DFT results

Task: estimate the DFT-HSE06 result for a (210) slab of B1 SrTe (terminated by SrTe over SrTe, from the bulk band edges).
Answer: electron affinity 2.48 eV
Experiment gives SrTe (Fm-3m) an electron affinity of 2.4 eV (temperature dependence of conductivity and thermionic emission).

Task: estimate the r²SCAN+rVV10 result for the (011) surface of CsTmSiS4 [P212121] (ending in S (out of 3 S) over half a plane of Tm, S, Si, 2 S (out of 3 S) and Cs, from the bulk band edges) (remark: 4f levels left out).
Answer: electron affinity 2.71 eV

Task: estimate the DFT-r2SCAN result for a (001) slab of orthorhombic antiperovskite Ca3AsN (terminated by 2 Ca over Ca, from the bulk band edges).
Answer: electron affinity 0.67 eV

Q: What does DFT-HSE06 give for the (111) surface of sulvanite-type Cu3VTe4 [P-43m] (ending in V over 4 Te, from the bulk band edges)?
A: The electron affinity is 3.18 eV.